First-principles data

| formula | symmetry | case | method | remark | electron affinity (EA) [eV] | experimental value |
|---|---|---|---|---|---|---|
| ZrSnS4 | P2/m | sheet, 1 layer | LDA | - | 6.7 | - |
| Mo1 Se1 Te1 | P$\bar{3}$m1 | 2D sheet, 1 layer thick | r²SCAN+D3(BJ) | doubtful | 3.5 | - |
| rutile TiO$_2$ | - | (1 1 0) face, thickness t = 9.7 Å | PBE | - | 6.0 | TiO2 (rutile, P42/mnm): electron affinity = 3.9 eV (approximate) |
| LaAgO2 | R-3m | (11-20) surface, 5.8 Å film | PBE+D3 | - | 1.8 | - |
| Al2 Ca1 Pb1 Si1 | P3m1 | (11$\bar{2}$0) face, thickness t = 8.7 Å | PBE | - | 3.5 | - |
| orthorhombic Sb2Se3 | Pnma | sheet, 2 layers | r²SCAN+D4 | - | 4.2 | Sb2Se3 (Pnma): electron affinity = 4.15 eV |
| Al2 As1 Ga1 Sb2 | Imm2 | (0 1 0) face, thickness t = 12.7 Å | PBEsol | - | 4.3 | - |
| wurtzite GaN | P63mc | (10-10) surface, 5.5 Å film | r²SCAN+rVV10 | - | 3.7 | electron affinity = 4.06 eV ((10-10) face, scanning tunnelling spectroscopy in vacuum) |
| HgZn3S4 | P3m1 | (11-20) surface, 5.8 Å film | PBE+D3(BJ) | - | 3.9 | - |
| Al3 As5 In2 | R3m | (11$\bar{2}$0) face, thickness t = 8.3 Å | r2SCAN | - | 4.0 | - |
| Cd2 S1 Se1 | P3m1 | (11$\bar{2}$0) face, thickness t = 8.4 Å | HSE06 | - | 3.8 | - |
| Bi1 Na1 S2 | Fdd2 | (0 1 0) face, thickness t = 8.8 Å | PBE | - | 3.8 | - |
| zinc-blende SiGe | F-43m | (110) surface, 4.0 Å film, hydrogen-capped | PBE | - | 2.9 | - |
| Al1 Ga1 In1 N3 | P2$_1$ | (0 0 1) face, thickness t = 14.7 Å | rVV10 | - | 4.7 | - |
| Mg2 Te5 Zn3 | R3m | (0 1 0) face, thickness t = 4.4 Å | PBE+U | - | 3.0 | - |
| Bi1 Sb3 Se2 Te4 | Cm | 2D sheet, N = 3 layers | RPBE+D3 | doubtful | 4.1 | - |
| KBiS2 | P4/mmm | (110) surface, 11.8 Å film | HSE03 | doubtful: the step to a band edge, which was taken from another method's bands, may not hold here | 4.1 | - |
| beta-Ga2O3 | C2/m | (001) surface, 5.6 Å film | r2SCAN | - | 5.0 | Ga2O3 (C2/m): electron affinity = 4 eV |
| S1 Se1 W1 | - | 2D sheet | PBEsol | doubtful | 3.9 | - |
| As2 O6 Sr1 | P$\bar{3}$1m | (11$\bar{2}$0) face, thickness t = 4.9 Å | PBEsol | - | 3.4 | - |
| Al1 In1 N2 | - | (11$\bar{2}$0) slab, film thickness ~8 Å, plane indexed on the ordered lattice | HSE06 | - | 3.9 | - |
| Pt1 Si1 Zr1 | F$\bar{4}$3m | (1 1 0) face, thickness t = 10.7 Å | LDA | - | 3.7 | - |
| quartz (SiO$_2$) | P3$_1$21 | (0001) face, thickness t = 7.4 Å | HSE06@PBE | - | 4.4 | SiO2 (phase not stated): electron affinity = 0.9 eV |
| Rh2O3(II)-type In$_2$O$_3$ | - | (0 1 0) face, thickness t = 8.3 Å | PBE0@PBE | - | 5.6 | In2O3 (Ia-3): electron affinity = 4.5 eV |
| Ge3 Mg2 O8 | C2/m | (1 0 0) face, thickness t = 14.6 Å | r2SCAN | - | 1.7 | - |
| N1 Na1 O2 | Imm2 | (0 1 0) face, thickness t = 8.1 Å | LAK | - | 4.4 | - |
| I4 Pb1 Sn1 | P2/m | 2D sheet, N = 3 layers | PBEsol+D3 | - | 3.9 | - |
| Mo1 S3 Se1 W1 | Cm | 2D sheet, N = 2 layers | rev-vdW-DF2 | doubtful | 4.8 | - |
| As2S3 | P21/c | sheet, 2 layers | PBE+D3(BJ) | - | 4.0 | - |
| S7 Se1 W4 | R3m | 2D sheet, N = 2 layers | r2SCAN | doubtful | 4.1 | - |
| CsCrS2 | R-3m | (11-20) surface, 5.5 Å film | HSE06 | doubtful: the run may have ended in a false, metastable or unconverged electronic or spin state | 2.5 | - |
| Hf1 Pt3 S3 Se5 | - | 2D sheet | PBE | doubtful | 4.7 | - |